Simulation summary

With DFT-PBEsol, we obtain for the (11-20) surface plane of Al3Cu2Ag3 in R3m (5.7 Å thick layer) a mean density of states in a window of roughly ±0.2 eV centred on E_F of 0.369 states/eV per atom. Calculations on a 2D sheet of NbZrHfS6 in P312 (2-layer) with HSE06+D3(BJ) yield a mean density of states in a window of roughly ±0.2 eV centred on E_F of 0.393 states/eV per atom. With r²SCAN+SOC, we obtain for the (101) surface plane of Ag2Au4Ca in I4/mmm (12.8 Å thick layer) a mean density of states in a window of roughly ±0.2 eV centred on E_F of 0.303 states/eV per atom. Calculations on the (100) surface plane of BiAuPtBaSb in P21/m (9.8 Å thick layer) with DFT-HSE06 yield a mean density of states in a window of roughly ±0.2 eV centred on E_F of 0.326 states/eV per atom. With DFT (LDA), we obtain for the (100) surface plane of Ga2WHf2 in P4/mbm (3.4 Å thick layer) a mean density of states in a window of roughly ±0.2 eV centred on E_F of 1.093 states/eV per atom. With DFT-r2SCAN, we obtain for the (0001) surface plane of Sn3Co2 in P63/mmc (12.6 Å thick layer) a mean density of states in a window of roughly ±0.2 eV centred on E_F of 0.651 states/eV per atom. Calculations on Ti3MoRh in Cmcm with vdW-DF-C09 yield a mean density of states in a window of roughly ±0.2 eV centred on E_F of 0.975 states/eV per atom. Calculations on the (100) surface of PdAu2Sn6 in C2/m (15.1 Å film) with vdW-DF-cx yield a mean density of states in a window of roughly ±0.2 eV centred on E_F of 0.488 states/eV per atom. Calculations on the (001) surface plane of Cu2Au3 in C2/m (13.4 Å thick layer) with DFT-r2SCAN yield a mean density of states in a window of roughly ±0.2 eV centred on E_F of 0.293 states/eV per atom. With DFT-HSE06, we obtain for the (001) surface plane of RhTi2 in I4/mmm (4.8 Å thick layer) a mean density of states in a window of roughly ±0.2 eV centred on E_F of 1.001 states/eV per atom. With DFT-PBEsol, we obtain for a (11-20)-oriented film of AlZn4Pt2Si (approximately 10 Å thick, indexed in the unit cell of the ordered structure) (remark: doubtful) a mean density of states in a window of roughly ±0.2 eV centred on E_F of 0.270 states/eV per atom. With DFT-r2SCAN, we obtain for ZrCoC in P-62m a mean density of states in a window of roughly ±0.2 eV centred on E_F of 0.329 states/eV per atom, a spin polarization near E_F of -37.29 % and a largest on-site spin moment of 1.232 μ_B. Calculations on SrLa4Te5 in I4/mmm with DFT-HSE06 yield a mean density of states in a window of roughly ±0.2 eV centred on E_F of 0.486 states/eV per atom. Calculations on Co2CaAs2 in P4/nmm with DFT-HSE06 yield a mean density of states in a window of roughly ±0.2 eV centred on E_F of 0.300 states/eV per atom, a spin polarization near E_F of 1.14 % and a largest on-site spin moment of 1.989 μ_B. Experiment gives Co2CaAs2 (I4/mmm) an ordered moment of 0.37 μB (for Co, 10 K, saturation magnetisation). Calculations on a 2D sheet of NbTe2 in P63/mmc (3-layer) with rev-vdW-DF2 yield a mean density of states in a window of roughly ±0.2 eV centred on E_F of 0.703 states/eV per atom. With vdW-DF3-opt1, we obtain for CoPt2Al4 in R-3m a mean density of states in a window of roughly ±0.2 eV centred on E_F of 0.185 states/eV per atom. Calculations on the (100) surface plane of phi-In2Ag in I4/mcm (6.8 Å thick layer) with DFT-r2SCAN (remark: doubtful) yield a mean density of states in a window of roughly ±0.2 eV centred on E_F of 0.420 states/eV per atom. Calculations on the (101) surface of Ti4Mo in I4/m (8.7 Å film) with r²SCAN+D3(BJ)-ATM yield a mean density of states in a window of roughly ±0.2 eV centred on E_F of 1.245 states/eV per atom. Calculations on Al2Ga2Rh3 in R-3m with HISS+SOC yield a mean density of states in a window of roughly ±0.2 eV centred on E_F of 0.385 states/eV per atom. With DFT-r2SCAN, we obtain for a (010)-oriented film of AgBa (~10 Å thick) a mean density of states in a window of roughly ±0.2 eV centred on E_F of 0.677 states/eV per atom. Calculations on Pt7Rh3 in C2/m with SOGGA yield a mean density of states in a window of roughly ±0.2 eV centred on E_F of 1.814 states/eV per atom. Calculations on the (110) surface plane of Al4ScY3 in P4/mmm (12.4 Å thick layer) with AM05 yield a mean density of states in a window of roughly ±0.2 eV centred on E_F of 0.555 states/eV per atom. Calculations on the (100) surface of BaPtIn3 in P4/nmm (9.6 Å film) with vdW-DF3-opt1 yield a mean density of states in a window of roughly ±0.2 eV centred on E_F of 0.628 states/eV per atom. Calculations on InScSr in P4/nmm with rMS-RPBEl yield a mean density of states in a window of roughly ±0.2 eV centred on E_F of 0.503 states/eV per atom. With DFT-r2SCAN, we obtain for a (001) film of Cr2Rh5 (about 10 Å thick ({11-23} on the underlying hexagonal axes)) (remark: doubtful) a mean density of states in a window of roughly ±0.2 eV centred on E_F of 1.056 states/eV per atom, a spin polarization near E_F of 34.96 % and a largest on-site spin moment of 3.412 μ_B. Calculations on a (100)-oriented film of AuIrTi (approximately 13 Å thick, indexed in the unit cell of the ordered structure) with DFT (LDA) yield a mean density of states in a window of roughly ±0.2 eV centred on E_F of 0.839 states/eV per atom. Calculations on the (100) surface of LaScRhSi2 in I-4m2 (8.3 Å film) with DFT-PBEsol yield a mean density of states in a window of roughly ±0.2 eV centred on E_F of 0.734 states/eV per atom. With vdW-DF-cx, we obtain for a (001) film of VPd (about 12 Å thick, with Ag for the outermost Pd) (remark: doubtful) a mean density of states in a window of roughly ±0.2 eV centred on E_F of 1.210 states/eV per atom. Calculations on the (110) surface plane of WO2 in Fm-3m (5.2 Å thick layer) with DFT-r2SCAN yield a mean density of states in a window of roughly ±0.2 eV centred on E_F of 0.987 states/eV per atom. Calculations on the (110) surface plane of GaRu5Ti4 in P4/mmm (8.6 Å thick layer) with DFT-PBEsol yield a mean density of states in a window of roughly ±0.2 eV centred on E_F of 0.724 states/eV per atom. With DFT-PBEsol, we obtain for the (110) surface plane of Ga2AuRhSr in P4/nmm (4.4 Å thick layer) a mean density of states in a window of roughly ±0.2 eV centred on E_F of 0.624 states/eV per atom. With HISS+SOC, we obtain for the (11-20) surface plane of VTa2C2 in R-3m (4.6 Å thick layer) a mean density of states in a window of roughly ±0.2 eV centred on E_F of 0.465 states/eV per atom.